CuMoO4 [I41/a]
functional: r2SCAN
heat of formation: -1.5 eV per atom
measured: CuMoO4 (P-1): formation enthalpy = -226.6 kcal/mol, or -1.638 eV/atom

defect chalcopyrite CdIn2Te4 [I-4]
functional: PBE
volume per atom: 37 Å3/atom
measured: volume = 34.10 Å³/atom (diffraction)

triclinic AgMnO₃ [#2]
functional: r²SCAN+U
maximum on-site magnetic moment: 2.58 μ_B
magnetisation μ0M: 0.42 T
magnitude of the spin polarisation of the Fermi-level density of states: 73 %
energy by which FM order is favored over the best competing order: 29 meV per magnetic atom

Fe4Ni5Ge3 [P4/mmm]
functional: r2SCAN
density: 8.81 g/cm3
signed distance to the hull of all other phases (positive above): 35 meV/atom
energy of cohesion: 4.61 eV per atom
density of states at the Fermi energy: 0.42 per eV per atom

CdMnS2 [P3m1]
functional: r2SCAN
volume per atom: 23 Å3/atom

tetragonal As₂BaCu₅Fe [#123]
functional: r²SCAN+rVV10
net spin moment: 0.0 μB/atom

RbAuBr4 [P21/c]
functional: HSE06+D3
theoretical electronic band gap: 2.5 eV

monoclinic O₅SV [#9]
functional: r²SCAN+U
volume per atom: 12 Å3/atom
measured: O5SV (Pnma): volume = 11.72 Å³/atom (diffraction)

tetragonal BaFPbPt [#129]
functional: r2SCAN
density: 9.64 g/cm3
energy of cohesion: 4.76 eV per atom
density of states at the Fermi energy: 0.262 per eV per atom

Na3As-type Li₃P
functional: AFQMC on cohesion (against r²SCAN)
AFQMC correction to E_coh: 0.09 eV per atom

tetragonal O₄S₂Zr₃ [#139]
functional: PBE
rigidity modulus: 96 GPa
E: 245 GPa

tetragonal C₂NTa₄ [#139]
functional: r2SCAN
density: 14.87 g/cm3
signed distance to the hull of all other phases (positive above): 136 meV/atom
energy of cohesion: 8.17 eV per atom
density of states at the Fermi energy: 0.42 per eV per atom

tetragonal F₇KTi₂ [#83]
functional: r²SCAN+U
heat of formation: -3.6 eV per atom

orthorhombic Ca₁₃Ni₂Sn₂ [#71]
functional: r2SCAN
heat of formation: -0.2 eV per atom

trigonal Cl₃O₃TlY₂ [#164]
functional: HSE06
theoretical electronic band gap: 2.3 eV

tetragonal IOY [#129]
functional: r2SCAN
electronic part of the relative permittivity at the r²SCAN level: 4.66

orthorhombic Sb₂Te₃ [#25]
functional: r²SCAN+D4
net spin moment: 0.0 μB/atom

Li3AgGe [P63/mmc]
functional: r²SCAN+rVV10
heat of formation: -0.2 eV per atom

PrAl2Si2 [P-3m1]
functional: PBE
volume per atom: 21 Å3/atom

orthorhombic CeS₇Sr₃ [#44]
functional: DD-r²SCANH with spin-orbit coupling
theoretical electronic band gap: 2.0 eV

ZnMoN2 [P63mc]
functional: r2SCAN
volume per atom: 10 Å3/atom

tetragonal AgBiCl₆Cs₂ [#123]
functional: r2SCAN
electronic part of the relative permittivity at the r²SCAN level: 3.98

LiZnBO3 [P-6]
functional: HSE06
theoretical electronic band gap: 5.0 eV

NaCl-type SeSr
functional: r²SCAN+rVV10
volume per atom: 30 Å3/atom
measured: volume = 30.23 Å³/atom (diffraction)

trigonal BiLiSe₂ [#164], compare: structure
functional: LDA against the same structure
E − E_ref (LDA, ref: lower-energy structure in the trial report): 24 meV/atom

orthorhombic F₂O₃Ti₂ [#65], compare: mixture
functional: LDA against the same mixture
LDA energy relative to the mixture of competing phases: 19 meV/atom

NaMnH3 [Pm-3m]
functional: r2SCAN
volume per atom: 10 Å3/atom

monoclinic CuFFeH₂O₃ [#9], transition: Néel
functional: r²SCAN linear response, Monte Carlo
Néel temperature from linear-response theory: 359 K

rhombohedral BiS₂Tl [#166]
functional: r²SCAN+rVV10
heat of formation: -0.5 eV per atom

rhombohedral HfMgO₃ [#148]
functional: a learned potential, which relaxed it where DFT didn't
volume from machine-learning force field relaxation without DFT refinement: 11.40 Å3/atom
E_form (relaxed and evaluated with an ML potential): -3.522 eV per atom
distance to the convex hull for the structure optimised solely with a machine-learnt potential: 72 meV/atom

monoclinic B₂Ba₁₂Cr₁₀O₃₁ [#5]
functional: r²SCAN+U
volume per atom: 14 Å3/atom

hexagonal Li₄MgSi [#191]
functional: PBE
density: 1.39 g/cm3
energy of cohesion: 2.27 eV per atom
density of states at the Fermi energy: 0.19 per eV per atom